Simulation summary

DFT-PBEsol gives tetragonal CaHf2W2S6 in P4/mmm, No. 123 a lattice constant a of 4.789 Å, a lattice constant c of 9.104 Å, a density of 7.611 g/cm³, a mean distance to the nearest neighbour of 2.500 Å, a shortest distance from Ca to its first shell of neighbours of 3.211 Å and a longest distance from Ca to its first shell of neighbours of 3.386 Å.
DFT-PBE gives rhombohedral Li8Ni2Ge3 in R-3c, No. 167 a volume of 14 Å³ per atom.
DFT-PBEsol gives orthorhombic CuSbS2 in Pnma, No. 62 (+0.5% uniaxial strain along [001]) a volume of 20 Å³ per atom. When unstrained CuSbS2 (Pnma) is measured, the volume is 20.70 Å³/atom (diffraction).
rev-vdW-DF2 gives Ge2Sc2Te5 in P-3m1 a theoretical band gap of 0.6 eV.
DFT-PBEsol predicts that B2 RuAl in Pm-3m, No. 221 (-1% biaxial strain in the (111) plane) has a volume of 13 Å³ per atom. Experiment gives unstrained RuAl (Pm-3m) a volume of 13.39 Å³/atom (diffraction).
DFT-PBEsol gives cubic BAs in F-43m (remark: without LO-TO splitting) a highest zone-center phonon frequency of 690 cm⁻¹. Experimentally, it has a highest zone-centre phonon of 697.7 cm⁻¹ (zinc blende, single crystal, Raman spectroscopy).
DFT (LDA) predicts that CuAuSn8 in C222 has a volume of 23 Å³ per atom.
DFT-PBE predicts that orthorhombic TiNbVN3 in Imm2, No. 44 has a longest distance from Nb to its first shell of neighbours of 2.214 Å.
GW (G0W0@LDA) gives WMoS4 in P-6m2 (+1.5% biaxial strain in the (0001) plane, other dimensions held) a theoretical band gap of 1.2 eV. Experimentally, unstrained WMoS4 (alloy, P63/mmc) has a band gap of 1.4 eV (photoluminescence at ambient conditions).
GFN1-xTB (tight binding) predicts that hexagonal WMoSe4 in P-6m2, No. 187 (-1.2% biaxial strain in the (0001) plane) has a lowest optical phonon at the zone centre (negative if imaginary) of 20.61 cm⁻¹.
DFT-PBEsol gives GeSi7 in Amm2 a transverse speed of sound in a polycrystal of 4.697 km/s and an elastic Debye temperature of 567.1 K.
DFT (LDA) predicts that ZrCl4 in P2/c has a mean electron effective mass of 2.21 electron masses.
PBE+D3(BJ) predicts that hexagonal BiTeF in P6_3mc, No. 186 (remark: without LO-TO splitting) has a highest zone-center phonon frequency of 213 cm⁻¹.
DFT-PBE predicts that cubic LiZn in Pm-3m, No. 221 has a density of states within about 0.2 eV of the Fermi level of 0.305 states/eV per atom and a mean Fermi velocity of 11.10 10⁵ m/s.
MACE-MPA-0 (machine-learned potential) predicts that monoclinic In3Ag5O4 in Cm, No. 8 (remark: doubtful: it relaxed to a cell whose proportions differ from the given one's by over 8%) has a volume of 19 Å³ per atom.
DFT-PBE predicts that hexagonal Ag2O has a bulk modulus of 95 GPa.